brown phase BaNd2CuO5: calculated and measured properties

Lattice constant a: calculated: PBEsol 6.67 Å; r2SCAN+D3 6.696 Å; HSE06 6.709 Å; PBE+D3 6.71 Å; RPBE 6.831 Å; r2SCANh 6.708 Å; revPBE 6.813 Å; BLYP 6.853 Å; PBE0 6.71 Å; r²SCAN 6.72 Å; LDA 6.607 Å; PBE 6.764 Å; HSE06+D3 6.634 Å; revPBE+D3 6.711 Å | expt.: 6.695 Å (diffraction)
Volume: calculated: PBE0 14.56 Å³/atom; B3LYP 15.08 Å³/atom; HSE06 14.56 Å³/atom; LDA 13.88 Å³/atom; r2SCAN0 14.43 Å³/atom; PBE+D3 14.59 Å³/atom; PBE 14.93 Å³/atom; PBEsol 14.3 Å³/atom; BLYP 15.53 Å³/atom; r²SCAN 14.61 Å³/atom; HSEsol 14.14 Å³/atom; r2SCAN+U 14.63 Å³/atom; r2SCAN+D3 14.46 Å³/atom; r2SCAN+rVV10 14.45 Å³/atom | expt.: 14.49 Å³/atom (diffraction)
Static dielectric constant: calculated: HSE06 22.6; LDA 20.8; r2SCAN+D4, with HSE06's ε∞ 20.1; RPBE 31.7; revPBE 30; PBE 26.4; r2SCAN+D3, with HSE06's ε∞ 19.6; r2SCAN+U, with HSE06's ε∞ 20.8; revPBE+D3 23.2; HSE06+D3 19.2; PBEsol 22.8; r2SCAN, with HSE06's ε∞ 20.6; r2SCAN and HSE06 20.6; PBE+D3 23.3 | expt.: 17.6 (ceramic, microwave frequency)
Lattice constant c: calculated: r2SCAN+U 5.834 Å; PBE0 5.822 Å; HSE06 5.823 Å; B3LYP 5.891 Å; HSEsol 5.764 Å; LDA 5.723 Å; RPBE 5.937 Å; r2SCANh 5.814 Å; r2SCAN+D3 5.805 Å; PBEsol 5.785 Å; PBE 5.874 Å; HSE06+D3 5.766 Å; r²SCAN 5.824 Å; r2SCAN+rVV10 5.803 Å | expt.: 5.819 Å (diffraction)